First-principles data

compound; space group; case; theory; remark; ΔHf [eV atom⁻¹]; experiment
polar orthorhombic HfO2; Pca2_1, no. 29; -; DFT (r2SCAN); -; -3.91; HfO2 (phase not stated): formation enthalpy -1113.7 kJ/mol, or -3.8476 eV/atom
tetragonal SrTiO3; I4/mcm, no. 140; -; SevenNet-0 (machine-learned potential); -; -3.18; SrTiO3 (perovskite, Pm-3m): formation enthalpy -1653 kJ/mol, or -3.427 eV/atom (galvanic cell measurements)
BiSbTe3; -; two-dimensional (2D) nanosheet; DFT (r2SCAN); doubtful: it includes the strain energy of another functional's geometry; -0.19; -
ordered Na2ZnSn0.5Ge0.5O4; P-1, no. 2; -; MACE-MPA-0+D3(BJ) (machine-learned potential); -; -1.84; -
Ca2Mg2HfScGe4; Amm2, no. 38; -; DFT (PBEsol); -; -0.59; -
LiNbO2; P6_3/mmc, no. 194; -; SevenNet-l3i5 (machine-learned potential); -; -2.33; -
ordered PtSe1.5Te0.5; P3m1, no. 156; -; SevenNet-0 (machine-learned potential); doubtful: it includes the strain energy of another functional's geometry; -0.36; -
Ge5C3; P-43m, no. 215; -; DFT (PBEsol); -; 0.62; -
ordered In0.5Ga0.5S; R3m, no. 160; -; DFT (PBEsol); doubtful: it includes the strain energy of another functional's geometry; -0.58; -
Ta2WCN2; Amm2, no. 38; -; PET-MAD-S 1.6 (machine-learned potential); -; -0.91; -
ordered Li4Sr0.5Ca0.5B2O6; P2/m, no. 10; -; MACE-MPA-0+D3(BJ) (machine-learned potential); -; -2.64; -
ordered Na3BSe2.5S0.5; P1, no. 1; -; DFT (r2SCAN); -; -1.00; -
ordered Na2Se2.5S0.5; Cm, no. 8; -; r2SCAN+rVV10; -; -0.79; -
CsRb3O4; C2; -; revPBE; doubtful: it includes the strain energy of another functional's geometry; -0.84; -
WTeSe; Pm, no. 6; -; SevenNet-0 (machine-learned potential); doubtful: it includes the strain energy of another functional's geometry; -0.35; -
ordered Mg0.25Hg0.25Cd0.5Te; I-4, no. 82; -; DFT (PBE); doubtful: it includes the strain energy of another functional's geometry; -0.47; -